First-principles data

- rhombohedral graphite (carbon) in R3̄m, uniaxially strained by +0.75% along [112̄0]: vdW-DF2 volume 9 Å³/atom; vs measured: unstrained C (R-3m): volume = 8.74 Å³/atom (diffraction)
- Cd2Hg2ZnSe5 in I-4m2, +2% uniaxial strain along [001]: N12 volume 28 Å³/atom
- Ni₆TiAs in P4/mmm: MACE-MPA-0 (machine-learned potential) volume 12 Å³/atom
- Ni₃CoTaZr in Cm, Cm atomic arrangement with 42% mixed pairs: r2SCAN meta-GGA volume 13 Å³/atom
- CdI2-type tin(IV) selenide: PET-OMAD-S (machine-learned potential) volume 26 Å³/atom; vs measured: volume = 25.73 Å³/atom (diffraction)
- Pb2Sn4ZnCdTe8 in Fmmm: SOGGA volume 29 Å³/atom
- Mg2PbSnS4 in P2/m: DFT (PBEsol) volume 21 Å³/atom
- K3Ba6SbP2O3 in C2/m: HSE06 hybrid DFT volume 29 Å³/atom
- MoTaNb2W4 in C2/m: PET-OMat-S (machine-learned potential) volume 17 Å³/atom
- Sn₆C₅Si₅ in P3m1: DFT (PBEsol) volume 18 Å³/atom
- CuCo₄Se₈ in F4̄3m: PET-OMat-S (machine-learned potential) volume 19 Å³/atom
- AuPt₂Sr₆ in P3̄1m, +2.4% (0001) biaxial strain: PET-MAD-S 1.6 (machine-learned potential) volume 40 Å³/atom